Formula	Symmetry	Case	Functional	Result	measured
fcc Ir	Fm-3m	pressure: 5 GPa	DFT-PBE	theoretical bandgap 0.00 eV	Ir (fcc, Fm-3m) at ambient pressure: band gap 0 eV (a metal, no gap)
TiTaCN	P4/mmm	-	MACE-MPA-0 (machine-learned potential)	volume 10.3 A^3/atom	-
α-MoB2	-	-	DFT-PBEsol	formation energy from the elements -0.34 eV atom⁻¹	formation enthalpy -96.2 kJ/mol (hexagonal, 298 K)
zinc-blende CdSe	F-43m	+0.8% biaxial strain in the (001) plane	HSE06@PBE	theoretical minimum vertical band gap 1.322 eV	unstrained CdSe (zincblende, F-43m): band gap 1.7 eV (300 K)
WTiN	R3m	-	DFT-r2SCAN	theoretical bandgap 0.00 eV	-
body-centered cubic Nb	-	-	DFT-PBEsol	DOS within ~0.4 eV of EF 1.337 states/eV per atom	-
InGaNSb	R3m	-	MACE-MPA-0 (machine-learned potential)	bulk modulus B 55 GPa	-
sylvite (KCl)	-	-	DFT-PBE	volume 32.1 A^3/atom	volume 31.08 Å³/atom (298 K, diffraction)